Computed values

## Ca4N2ClI (R-3m), +1.2% biaxial strain in the (11-20) plane
SevenNet-l3i5 (machine-learned potential) results
strain energy: 1.987 meV/atom
mean in-plane normal stress in the tension-positive convention: 1.225 GPa

## Y5Si2O12 (C2/m)
GGA-PBEsol results
remark: without LO-TO splitting
maximum zone-center phonon frequency (no LO-TO splitting): 702 cm-1

## CdSiN2 (I-42d), (001)-plane biaxial strain: -0.75%
vdW-DF2 results
volume: 12.6 Å^3/atom

## ordered Ga0.5Al0.5N (P4/mmm), at 6 GPa
HSE results
calculated lowest direct band-gap energy E_dir: 3.951 eV

## Nb-Fe compound Nb5Fe (Cmmm)
HISS results
density of electronic states g(E) within roughly 0.2 eV on either side of the Fermi level: 0.571 states/eV per atom

## Pd-In-Sn-Bi compound Pd3InSnBi (R3)
r²SCAN results
lowest optical-branch frequency at the BZ center (negative for an imaginary mode): 44.28 cm-1

## SnPbSSe (Cm)
HSE results
remark: doubtful: it includes the strain energy of another functional's geometry
formation energy referenced to the C2/m phases of Pb2SSe and Sn2SSe: -2.979 meV/atom

## MgVPO2F8 (Cm)
vdW-DF results
volume: 13.9 Å^3/atom

## ZrTe (zirconium telluride) (P4/nmm), (001)-plane biaxial strain: -1.2%
LDA results
volume: 23.1 Å^3/atom
experiment: unstrained ZrTe (P-6m2): volume = 23.68 Å³/atom (diffraction)

## Mg2GeO4 (Cmc21), at 5 GPa
r²SCAN results
unit cell dimension a: 2.833 Å
unit-cell parameter b: 9.485 Å
cell length c: 9.496 Å
volumetric mass density: 4.822 g/cc
mean NN distance: 1.911 Å
average Ge-site bond length (6 nearest neighbors): 1.907 Å
experiment: Mg2GeO4 (olivine, Pnma) at ambient pressure: density = 4.018 g/cm³ (298 K)

## Nb4Rh4Sn3Sb (niobium rhodium tin antimonide) (P-43m), cell parameters taken from Nb4Rh4Bi3Sb
r²SCAN+rVV10 results
density of electronic states g(E) within roughly 0.4 eV on either side of the Fermi level: 0.945 states/eV per atom

## Mg6AlIn (P4/mmm)
LDA results
density of electronic states g(E) within roughly 0.2 eV on either side of the Fermi level: 0.426 states/eV per atom

## ordered W0.5Mo0.5Se1.75S0.25 (P1)
HSE06+D3(BJ) results
calculated E_gap: 1.21 eV

## Ag3Pd (Pm-3m), on the lattice of Ag3Cu
GGA-PBEsol results
remark: without LO-TO splitting
maximum zone-center phonon frequency (no LO-TO splitting): 212 cm-1

## W-Mo-Al-Pt compound W2Mo2Al3Pt (Cmm2)
GGA-PBEsol results
volumetric mass density: 11.52 g/cc
mean NN distance: 2.631 Å
unit cell dimension a: 5.379 Å
unit-cell parameter b: 9.063 Å
cell length c: 4.940 Å
average Al-site bond length (12 nearest neighbors): 2.774 Å

## Ti-Cu-Ag compound TiCu2Ag (P4mm)
MACE-MPA-0 (machine-learned potential) results
modulus of rigidity (Hill average): 27.47 GPa
E_VRH: 75.89 GPa
C11: 124.5 GPa
C12: 85.83 GPa
C13: 106.2 GPa
C33: 123.8 GPa

## NiAl3 (C2/m)
r²SCAN results
unit cell dimension a: 8.890 Å
unit-cell parameter b: 2.771 Å
cell length c: 4.604 Å
volumetric mass density: 4.186 g/cc
mean NN distance: 2.567 Å
cell angle beta (conventional cell): 102.3 °
experiment: NiAl3 (ε, Pnma): density = 3.95 g/cm³

## InGaSe2 (C2/c)
PBEsol+D3 results
remark: doubtful: it relaxed to a cell whose proportions differ from the given one's by over 8%
E_form: -0.49 eV per atom

## Ge2HfO4 (P42/mbc)
r²SCAN+rVV10 results
remark: doubtful
hole effective mass (harmonic mean over directions): 1.767 m0

## TaMoN (P4/nmm)
r²SCAN results
volume: 12.3 Å^3/atom
experiment: volume = 12.34 Å³/atom (diffraction)

## Rb2PdSe2 (Immm)
GGA-PBEsol results
volume: 28.6 Å^3/atom

## ordered Cd0.5Zn0.5S0.5Se0.5 (R3m), -4.5% [0001] uniaxial strain, lateral dimensions fixed
WC results
calculated E_gap: 0.67 eV
experiment: Cd0.5Zn0.5S0.5Se0.5 (wurtzite, P63mc): band gap = 2.43 eV (film, 300 K, optical transmission)

## Ga3AlNAs3 (Pm)
HISS results
volume: 18.9 Å^3/atom

## Co-Pt compound CoPt3 (C2/m), (001)-plane biaxial strain: +3.6%, cell clamped out of plane
PBEsol+SOC results
calculated E_gap: 0.00 eV

## Ir-Al compound IrAl (P4/mmm)
LDA results
E_form: -0.95 eV per atom
experiment: IrAl (Pm-3m): formation enthalpy = -185.5 kJ/mol (powder, direct synthesis calorimetry)

## Nb5Sn (Cmmm)
r²SCAN+D3(BJ) results
volume: 18.2 Å^3/atom

## SnSi5C6 (P3m1), (0001)-plane biaxial strain: -1.6%
GGA-PBEsol results
volume: 10.9 Å^3/atom

## TlGa3Al2P6 (thallium gallium aluminum phosphide) (P3m1)
GFN1-xTB (tight binding) results
remark: without LO-TO splitting
maximum zone-center phonon frequency (no LO-TO splitting): 399 cm-1

## Ga7As4Sb3 (R3m)
GGA-PBEsol results
volume: 25.2 Å^3/atom

## Sr2ScAlO6 (strontium scandium aluminum oxide) (Fm-3m)
OFR2 results
volume: 12.2 Å^3/atom

## Ta-Nb-Pd compound TaNbPd (P4/nmm)
GGA-PBEsol results
ρλ perpendicular to the c-axis: 8.296 10⁻¹⁶ Ω m²
ρλ along the c-axis: 17.43 10⁻¹⁶ Ω m²
Voigt-Reuss-Hill Poisson ratio ν_VRH: 0.353
longitudinal acoustic velocity (polycrystalline average): 4.856 km/s
aggregate shear-wave velocity V_S: 2.316 km/s
θ_D from elastic constants: 304.3 K

## WNbC2 (P31m)
r²SCAN+SOC results
density of electronic states g(E) within roughly 0.4 eV on either side of the Fermi level: 0.307 states/eV per atom